Simulation summary

GGA-PBE predicts that a neutral Hf vacancy (8-fold site) in Hf5Ga3 (P63/mcm) (32-atom cell, Ga-rich) (remark: doubtful: it includes the strain energy of another functional's geometry) has an E_form of 1.61 eV. GGA-PBEsol gives a (010)-oriented Zr4CrN5 surface (Immm) (4.5 Å film) a work function of 2.73 eV. GGA-PBE predicts that an atomically thin sheet of WMoSe3Te (P2/m) (2 layers) has a conduction band minimum below the vacuum level of 4.04 eV. HSE06@PBE predicts that the (11-20) surface of AlInN2 (R3m) (8.2 Å film) has an ionization energy of 5.97 eV. In the lab, KNi2In9 (P6/mmm) shows a = 8.791, c = 4.238 Å (293 K, diffraction). GGA-PBEsol gives KNi2In9 (P6/mmm) a ρ of 7.032 g/cc, a nearest-neighbor distance averaged over all atoms of 2.788 Å, an a-axis length of 8.685 Å, a lattice parameter c of 4.301 Å and a Ni–neighbour distance averaged over the 9 closest atoms of 2.737 Å. GGA-PBEsol gives a neutral As vacancy (site 1 of 2) in In5As2Sb3 (Cm) (30-atom cell) a calculated highest occupied to lowest unoccupied eigenvalue gap of 0.000 eV. Experimentally, HInO2 (Pmn21) has an optical gap of 3.7 eV (at an unstated temperature, by diffuse reflectance, on a powder). PBE+D3 predicts that the (100) surface of HInO2 (Pmn21) (16.7 Å film) has a calculated lowest direct band-gap energy E_dir of 1.548 eV. GGA-PBEsol predicts that a (11-20)-oriented AlGaO3 surface (R3c) (7.3 Å film) has a nearest-neighbor distance averaged over all atoms of 1.848 Å, a height difference between the highest and lowest nuclei in the film of 6.858 Å and a minimum nearest-neighbour distance of 1.758 Å. GGA-PBE gives ZrTaC2 (P4/mmm) a formation enthalpy of -0.80 eV per atom. GGA-PBEsol gives a P dopant on a Se site in B1 lead monoselenide (1 in 16) a ΔE_sub of 1.76 eV. r²SCAN predicts that Si2GeO6 (C2) has a ΔE_mix vs. P3221 SiO2 and P3221 GeO2 of 9.273 meV atom⁻¹. GGA-PBEsol predicts that RuIrPtNiAl4 (Pmmm) has an a-axis length of 3.020 Å, a lattice parameter b of 5.811 Å and a lattice parameter c of 5.959 Å. HSE06@PBE gives the (100) face of hafnium zirconate (HfZrO4) (Pmmn) (8.9 Å film) a calculated lowest direct band-gap energy E_dir of 4.985 eV. When NaCl (Fm-3m) is measured, the surface energy is 0.3 J/m² (in air, splitting). GGA-PBE gives the (110) face of common salt (NaCl) (16.1 Å film) a surface energy of 0.32 J/m^2. PBE+D3(BJ) predicts that an As dopant on a Se site in tantalum(IV) selenide (TaSe2) (P63/mmc) (1 in 16) has a DOS within ~0.4 eV of EF of 0.664 states/eV per atom. RPBE predicts that a (11-20)-oriented Li2ClI surface (R-3m) (6.0 Å film) has a conduction band minimum below the vacuum level of 1.87 eV. GGA-PBE predicts that a Mg dopant on an Al site (site 2 of 4) in Al7P3As4 (C2) (1 in 14) has a ΔE_sub of 1.03 eV. MACE-MPA-0 (machine-learned potential) predicts that NiAgIn3 (P3m1) (remark: without LO-TO splitting) has a highest-frequency Γ mode without LO–TO splitting of 178 cm^-1. PET-MAD-S 1.6 (machine-learned potential) predicts that a (010)-oriented VRuO4 surface (Cmmm) (10.0 Å film) has a surface energy of 0.88 J/m^2. rev-vdW-DF2 predicts that indium monobromide (InBr) (Cmcm) has a hole effective mass (harmonic mean over directions) of 0.299 m_0. MACE-MPA-0 (machine-learned potential) gives neutral interstitial O in CaHfAs2 (R-3m) (under -0.5% of biaxial strain in the (0001) plane ({111} on the underlying cubic axes), 28-atom cell, from the pure elements) an E_form of -2.48 eV. HSE gives an atomically thin sheet of germanium(II) selenide (GeSe) a conduction band minimum below the vacuum level of 3.15 eV. PET-OMAD-S (machine-learned potential) gives the (11-20) surface of SnSi5 (P3m1) (8.0 Å film, hydrogen-capped) a surface energy referenced to the bulk and molecular H2 of 0.096 J/m^2. GGA-PBE gives HfZrNb2O8 (I-42m) (remark: doubtful) a DOS within ~0.4 eV of EF of 0.513 states/eV per atom. GGA-PBEsol predicts that a (11-20)-oriented NbMoAs2 surface (P-6m2) (9.5 Å film) has a nearest-neighbor distance averaged over all atoms of 2.520 Å, a height difference between the highest and lowest nuclei in the film of 8.734 Å and a minimum nearest-neighbour distance of 2.390 Å. r²SCAN predicts that an atomically thin sheet of Sn3Ge3H2 (with Br for the outermost H) has a work function of 5.55 eV. Measurements on ZrO2 (P42/nmc) find a band gap of 5.8 eV (tetragonal). HSE06@PBE gives ZrO2 (P42/nmc) a calculated max. energy gap near EF of 6.090 eV and a calculated highest occupied to lowest unoccupied eigenvalue gap of 6.090 eV. GGA-PBE gives a (010)-oriented orthorhombic platinum monosilicide surface (Pnma) (7.2 Å film) a DOS within ~0.2 eV of EF of 0.361 states/eV per atom. PBE+D3(BJ) gives an atomically thin sheet of α-titanium nitride iodide (1 layer) a formation enthalpy of -1.28 eV per atom. PET-OMat-S (machine-learned potential) gives the (111) face of lanthanum hexaboride (LaB6) (Pm-3m) (9.5 Å film) a surface energy of 1.57 J/m^2. GGA-PBE gives a (010)-oriented Zr2SiGe surface (P21/m) (5.8 Å film) a work function of 3.73 eV. r²SCAN gives Cl substituting for N (next to 6 Ti) in Ti3CrN4 (Pm-3m) (25% Cl) a DOS within ~0.4 eV of EF of 0.458 states/eV per atom, a DOS spin polarization near EF of 14.64 %, a total magnetic moment per cell of 3.615 μ_B and a maximum local spin moment of 3.227 μ_B.